Ba2P2O7 (dibarium pyrophosphate) (space group C2/m) was studied in DFT-HSE06 (remark: doubtful: it includes the strain energy of another functional's geometry), where its formation energy equals -2.89 eV/atom. When unstrained YVO4 (I41/amd) is measured, the volume is 13.28 Å³/atom (diffraction). scheelite-type yttrium vanadate (+1% uniaxial strain along [001]) was studied in PET-OMat-S (machine-learned potential), where its volume equals 12.2 Å³/atom. Measurements on NaC (Immm) find a volume of 18.05 Å³/atom (diffraction). NaC (space group Immm) was studied in DFT-PBEsol, where its volume equals 17.5 Å³/atom. LaFBrI (space group R3m) was studied in rVV10, where its elastic constant C13 equals 11.26 GPa, its elastic constant C33 equals 30.81 GPa, its elastic constant C44 equals 7.60 GPa and its Poisson's ratio (Hill average) equals 0.294. Ag2CuAl6 (space group P-3m1) was studied in DFT-HSE06, where its formation energy equals -0.04 eV/atom. WMoRhRu (space group Pmmm) was studied in DFT-PBEsol, where its phonon-limited resistivity at 300 K equals 9.3 μΩ cm. Sr2Sn4TeS5 (space group C2) was studied in revTPSS (remark: doubtful: it includes the strain energy of another functional's geometry), where its energy of mixing from SrSn2Te3 and SrSn2S3 in the Immm structure equals 28.81 meV/atom. Within DFT-r2SCAN, InAl5As4Bi2 (space group P3m1) is found to have a density of states within about 0.4 eV of the Fermi level of 0.134 states/eV per atom.